1. FeCo2Ni (space group P4/mmm), on the lattice of FePt2Ni: PBE electronic DOS in a window of about ±0.2 eV centered on the Fermi energy 1.571 states/eV per atom, average electron speed at the Fermi level 2.101 10⁵ m/s, spin polarisation in the vicinity of the Fermi level -79.46 %, highest spin moment of any atom 2.840 μB
2. cubic TiO$_{2}$ (space group Fm$\bar{3}$m, #225), at 6 GPa: PBE lattice parameter along the a axis 4.793 Å, volumetric mass density 4.818 g/cm³, average nearest-neighbour interatomic distance 2.075 Å, mean Ti-site bond distance (CN = 8) 2.075 Å; vs lab value: TiO2 (rutile, P42/mnm) at ambient pressure: density 4.3 g/cm³
3. rhombohedral GeSb$_{2}$Se$_{4}$ (space group R$\bar{3}$m, #166): PBEsol heat of formation -0.07 eV/atom
4. orthorhombic TiSiO$_{4}$ (space group Cmmm, #65), +1% biaxial strain in the (001) plane, other dimensions held: r2SCAN calculated smallest direct gap 1.497 eV
5. Al8 Cu2 Pt1 Ru1 (space group C2, No. 5), under biaxial strain of +0.5% in the (001) plane: PBE atomic volume 15.6 Å³/atom
6. LaBiAl2O6 (space group R3): PBEsol (remark: doubtful: it includes the strain energy of another functional's geometry) heat of formation -2.82 eV/atom
7. In3Al2As5 (space group Imm2), on the lattice of In3Al2P5: PBEsol average nearest-neighbour interatomic distance 2.420 Å, mean As-site bond distance (CN = 4) 2.472 Å
8. orthorhombic ordered Hf$_{0.25}$Zr$_{0.75}$O$_{2}$ (space group C222, #21), -1.5% biaxial strain in the (100) plane: LDA maximum first-shell Zr–neighbour separation r$_{max}$ 2.122 Å, lattice strain Δd/d$_{0}$ of the (100) planes 1.941 %
9. rhombohedral PbSiAs$_{2}$ (space group R3m, #160): PBE calculated energy gap 0.00 eV
10. BiSb3Se6, sheet: WC EA 5.13 eV
11. monoclinic ordered PbHgS$_{0.5}$Se$_{1.5}$ (space group Pm, #6): PBE+SOC electron effective mass 0.14 m_0
12. tetragonal NiFe (space group P4/nmm, #129), +2% biaxial strain in the (110) plane, other dimensions held: WC total magnetic moment per atom 1.59 Bohr magnetons per atom; vs lab value: unstrained Fe0.5Ni0.5 (alloy, Fm-3m): saturation moment per atom 1.69 μB (experimental value quoted from Swartzendruber et al.)
13. SnGeTe2, sheet, +4% biaxial strain in its plane: HSE06 calculated smallest direct gap 1.327 eV
14. SrCaO2 (space group R-3m): rigid-ion Morse (force field) (remark: without LO-TO splitting) ω$_{max}$(Γ) 509 1/cm
15. orthorhombic Zr$_{2}$HfTaGe$_{4}$ (space group Pmmm, #47), -0.5% biaxial strain in the (010) plane: PBE electronic DOS in a window of about ±0.2 eV centered on the Fermi energy 0.458 states/eV per atom, E(ε) − E(0) 1.031 meV per atom, average in-plane normal stress (+ tensile, − compressive) -1.637 GPa
16. ordered WS$_{1.5}$Se$_{0.5}$, two-dimensional crystal, +4% uniaxial strain along a shortest lattice vector: GFN1-xTB (tight binding) E(ε) − E(0) 14.81 meV per atom, uniaxial stress (tension positive) 3.745 N/m
17. tetragonal ordered Sc$_{0.5}$Ga$_{0.5}$N (space group P$\bar{4}$m2, #115), +4.5% uniaxial strain along [100], other dimensions held: PBEsol harmonic average of the effective mass of holes over crystal directions 1.323 m_0, E(ε) − E(0) 20.34 meV per atom, axial stress under uniaxial loading (tensile positive) 11.01 GPa
18. VZrN2Cl (space group F222): r2SCAN atomic volume 15.5 Å³/atom
19. tetragonal BaCdBiF (space group P4/nmm, #129), +2% uniaxial strain along [001]: r2SCAN atomic volume 27.2 Å³/atom
20. GaNaTe2, 2D slab: PBEsol (remark: doubtful) work function Φ 5.32 eV
21. rhombohedral B$_{4}$AlNP$_{4}$ (space group R3m, #160): PBEsol atomic volume 11.5 Å³/atom
22. orthorhombic ordered Hf$_{0.25}$Ti$_{0.75}$O$_{2}$ (space group Cmmm, #65), -3% biaxial strain in the (100) plane: r2SCAN harmonic average of the effective mass of holes over crystal directions 2.447 m_0, E(ε) − E(0) 40.59 meV per atom, average in-plane normal stress (+ tensile, − compressive) -20.79 GPa
23. WSe$_{2}$, two-dimensional crystal, -1% biaxial strain in its plane: HSE06@PBE calculated smallest direct gap 2.212 eV
24. Mo (space group Im-3m), -0.75% biaxial strain in the (001) plane: PET-OMat-S (machine-learned potential) atomic volume 15.6 Å³/atom; vs lab value: unstrained Mo (Im-3m): volume 15.57 Å³/atom (diffraction)
25. TaWCo6 (space group P-6m2), -1.2% biaxial strain in the (11-20) plane: PBEsol (remark: doubtful) lattice strain Δd/d$_{0}$ of the (11$\bar{2}$0) planes 0.992 %
26. trigonal FeVO$_{2}$F$_{4}$ (space group P3$_{1}$, #144): PBE+U heat of formation -2.46 eV/atom
27. trigonal Mg$_{3}$STe$_{2}$ (space group P3m1, #156): GW (G₀W₀@PBE) calculated smallest direct gap 2.882 eV
28. monoclinic In$_{2}$Ga$_{2}$N$_{3}$Sb (space group Pm, #6): MS2 electronic DOS in a window of about ±0.2 eV centered on the Fermi energy 0.146 states/eV per atom
29. monoclinic Hf$_{2}$Ti$_{3}$NbN$_{6}$ (space group C2/m, #12): r2SCAN electronic DOS in a window of about ±0.4 eV centered on the Fermi energy 0.405 states/eV per atom
30. PbTeO3 (space group P21/m), +2% uniaxial strain along [010]: r2SCAN+rVV10 atomic volume 17.1 Å³/atom; vs lab value: unstrained PbTeO3 (C2/c): volume 17.79 Å³/atom (diffraction)
31. rhombohedral InSbSe$_{3}$ (space group R3m, #160), +0.75% biaxial strain in the (0001) plane: MACE-MPA-0+D3(BJ) (machine-learned potential) E(ε) − E(0) 0.819 meV per atom, average in-plane normal stress (+ tensile, − compressive) 0.674 GPa
32. tetragonal ordered Ge$_{0.1}$Si$_{0.9}$ (space group I$\bar{4}$, #82): PBEsol (remark: doubtful) static relative permittivity 13.7